{"formula": "Ni2In3", "sg": "P-3m1", "case": "+1.6% uniaxial strain along [11-20], other dimensions held", "xc": "DFT (r2SCAN)", "mean distance to the nearest neighbour [Å]": 2.628, "shortest distance from Ni to its first shell of neighbours [Å]": 2.624, "longest distance from Ni to its first shell of neighbours [Å]": 2.969}
{"formula": "GaIn", "sg": "P4/mmm, no. 123", "xc": "DFT (r2SCAN)", "formation energy [eV/atom]": 0.1}
{"formula": "Ge₂N₄Sn", "sg": "R3m, no. 160", "xc": "PET-MAD-S 1.6 (machine-learned potential)", "shear modulus (Hill average) [GPa]": 129.0, "Young's modulus (Hill average) [GPa]": 321.7, "elastic constant C11 [GPa]": 408.0, "elastic constant C12 [GPa]": 127.6, "elastic constant C13 [GPa]": 93.90, "elastic constant C33 [GPa]": 457.9}
{"formula": "Ag₂BeS₄Sn", "sg": "I4̄2m, no. 121", "xc": "DFT (PBEsol)", "lowest optical phonon at the zone centre (negative if imaginary) [cm⁻¹]": 50.22}
{"formula": "HfO₆SnZn₂", "sg": "R3, no. 146", "xc": "MACE-MPA-0 (machine-learned potential)", "transverse speed of sound in a polycrystal [km/s]": 2.149, "elastic Debye temperature [K]": 317.0}
{"formula": "In₂N₄ScY", "sg": "C2/m, no. 12", "xc": "DFT (PBEsol)", "volume [Å³/atom]": 13}
{"formula": "BiCsS₂", "sg": "R3m, no. 160", "xc": "DFT (r2SCAN)", "mean electron effective mass [m_e]": 0.26}
{"formula": "HfPSe", "sg": "Immm, no. 71", "xc": "optB88-vdW", "density of states within about 0.2 eV of the Fermi level [states/eV per atom]": 0.187}
{"formula": "AlGaO₃", "sg": "R3̄, no. 148", "xc": "B1WC", "calculated smallest direct gap [eV]": 5.865, "expt.": "AlGaO3 (alloy, R-3c): band gap 6.45 eV (film, XPS energy-loss onset)"}
{"formula": "Cd₄GaLa₂SnZn₂", "sg": "C222, no. 21", "xc": "hybrid DFT (HSE06)", "remark": "without LO-TO splitting", "highest zone-center phonon frequency [cm-1]": 193}
{"formula": "Ba2CrNbS4O2", "sg": "I4/mmm", "xc": "MS1", "remark": "not the ground state", "volume [Å³/atom]": 20}
{"formula": "Cu₃Ir", "sg": "P6̄m2, no. 187", "xc": "MACE-MPA-0 (machine-learned potential)", "elastic constant C44 [GPa]": 48.91, "Poisson's ratio (Hill average)": 0.339, "longitudinal speed of sound in a polycrystal [km/s]": 4.502, "transverse speed of sound in a polycrystal [km/s]": 2.222, "elastic Debye temperature [K]": 317.1}
{"formula": "GaNaSTe", "sg": "Cc, no. 9", "xc": "PBEsol+D3(BJ)", "calculated band gap [eV]": 2.1}
{"formula": "RuO₄ (ruthenium(VIII) oxide)", "sg": "C2/c, no. 15", "case": "at p = 1.5 GPa", "xc": "r²SCAN+D3(BJ)", "lowest optical phonon at the zone centre (negative if imaginary) [cm⁻¹]": 61.42}
{"formula": "C₂InPTa₄", "sg": "P6̄m2, no. 187", "xc": "MACE-MPA-0 (machine-learned potential)", "shear modulus (Hill average) [GPa]": 109.3, "Young's modulus (Hill average) [GPa]": 280.8, "elastic constant C11 [GPa]": 381.1, "elastic constant C12 [GPa]": 129.3, "elastic constant C13 [GPa]": 156.0, "elastic constant C33 [GPa]": 317.3}
{"formula": "AgGaHg₂Te₄", "sg": "I4̄2m, no. 121", "xc": "DFT (PBEsol)", "remark": "without LO-TO splitting", "highest zone-center phonon frequency [cm-1]": 192}